Simulation summary

r2SCAN+rVV10 predicts that NaTlTe2 (I4/mcm) has a density ρ of 6.43 g/cc, a decomposition energy (negative if stable) of 58 meV/atom and a cohesive energy (E_coh) of 2.63 eV/atom.
r2SCAN+U gives double perovskite PtCoLa2O6 an E_form of -2.5 eV/atom.
r2SCAN meta-GGA gives FeLaRb8 (Fmmm, No. 69) a site magnetic moment (max.) of 3.04 μ_B and a modulus of the electron spin polarization P(E_F) of 2 %.
r2SCAN meta-GGA predicts that BeTiScSi2 (P4/mbm, No. 127) has an E_form of -0.6 eV/atom.
r2SCAN+U gives potassium ferrite (KFeO2) (C2, No. 5) a site magnetic moment (max.) of 3.67 μ_B, a spontaneous magnetization of 0.00 T and an E(lowest non-FM order) − E(FM) of -273 meV per magnetic atom. When KFeO2 (Pbca) is measured, the ordered moment is 3.91 μB (for Fe, neutron powder diffraction).
r2SCAN meta-GGA predicts that NbRuNa2O6 (C2/m, No. 12) has a site magnetic moment (max.) of 1.42 μ_B, a spontaneous magnetization of 0.00 T, a modulus of the electron spin polarization P(E_F) of 0.0 % and an E(lowest non-FM order) − E(FM) of -144 meV per magnetic atom.
HSE06 hybrid DFT predicts that Er2SrO4 (Pnma, No. 62) has a density ρ of 8.11 g/cc and a decomposition energy (negative if stable) of -5 meV/atom.
HSEsol predicts that SnAgNaSe2 (P4/nmm, No. 129) has a computed band gap E_g of 0.4 eV.
r2SCAN+rVV10 gives CoCsO2 (Cmcm, No. 63) a volume of 21 A^3/atom.
r2SCAN+rVV10 predicts that Bi (C2) has a computed band gap E_g of 0.0 eV. Experiment gives Bi (phase not stated) a band gap of 0.8 eV (monolayer, planar honeycomb bonded to SiC(0001), topologically nontrivial gap).
r2SCAN meta-GGA gives NdCuSi (P-6m2) (remark: 4f levels left out) a computed band gap E_g of 0.0 eV.
r2SCAN+U gives Cr2Si4O11 (R3, No. 146) a volume of 13 A^3/atom.
HSE06 hybrid DFT predicts that PbGe2O6 (P-31m, No. 162) has a computed lowest direct bandgap of 1.74 eV.
DFT (PBE) predicts that ErTi2B6 (P6/mmm) has a bulk modulus of 222 GPa.
PET-MAD, in a cluster expansion on structures that the potential relaxed and DFT didn't gives BaPt3ZnAl4 (Cmcm) (pair: Al Zn) an order–disorder T_c (MLIP cluster expansion) of 351 K, a temperature at which the structure becomes fully disordered in a cluster expansion trained on machine-learning potential energies of 2240 K, an antisite fraction at 1000 K from an MLIP-based cluster expansion of 60.9 % and a cluster-expansion ordering energy based on a machine-learned interatomic potential of 11 meV/atom.
r2SCAN meta-GGA gives ZnEuGe (P63/mmc, No. 194) an E_form of -0.7 eV/atom.
r2SCAN meta-GGA predicts that ScRu2Pd2Al3 (R3m) has a bulk modulus of 181 GPa.
r2SCAN+D4 predicts that CuBr (P63/mmc) has a computed lowest direct bandgap of 0.74 eV. Measurements on CuBr (cubic, F-43m) find a band gap of 2.94 eV (300 K, direct).
DFT (PBE) gives RbNaTeO3 (P63) a density ρ of 4.00 g/cc, a decomposition energy (negative if stable) of 68 meV/atom and a cohesive energy (E_coh) of 3.68 eV/atom.
r2SCAN+rVV10 predicts that Na2NiF4 (I4/mmm) has a site magnetic moment (max.) of 1.67 μ_B, a spontaneous magnetization of 0.00 T and an E(lowest non-FM order) − E(FM) of -96.9 meV per magnetic atom.
r2SCAN+rVV10 predicts that α-germanium monotelluride (R3m, No. 160) has a density ρ of 6.12 g/cc, a decomposition energy (negative if stable) of 24 meV/atom and a cohesive energy (E_coh) of 3.33 eV/atom. When it is measured, the density is 6.2 g/cm³ (approximate) and the cohesive energy is 589 kJ/mol (heats of formation).
r2SCAN+rVV10 predicts that Ca2AsI (R-3m, No. 166) has an E_form of -1.7 eV/atom.
evGW0 from r2SCAN predicts that SrB2O3F2 (P31m, No. 157) has an evGW0 direct band gap of 11.31 eV.
r2SCAN+U gives AlCoCa2O5 (P1, No. 1) an E_form of -2.8 eV/atom.
RPBE gives BePO3F (R3, No. 146) (compare: mixture) a V_RPBE of 18.59 A^3/atom and an energy of formation E_f at the RPBE level of -2.400 eV/atom.
HSE06 hybrid DFT gives thallium hexafluoroaluminate (Tl3AlF6) (Fm-3m, No. 225) a computed band gap E_g of 4.7 eV.
DFT (PBE) predicts that KNiCrF6 (P4/nmm) has an E_form of -2.4 eV/atom.
r2SCAN meta-GGA gives KAlTe2 (I-4m2) a volume of 33 A^3/atom.
r2SCAN meta-GGA predicts that NaPa(AsO4)2 (I-4m2) has a volume of 13 A^3/atom.
DFT (PBE) gives Ba2CsI5 (Cmcm, No. 63) (treated as non-magnetic) an E_form of -1.7 eV/atom.
r2SCAN+U predicts that TiCoF6 (R-3, No. 148) has a net magnetic moment μ of 0.0 Bohr magnetons per atom.
HSE06 hybrid DFT gives Nb2CuLaO7 (P4/mmm, No. 123) a computed lowest direct bandgap of 2.37 eV.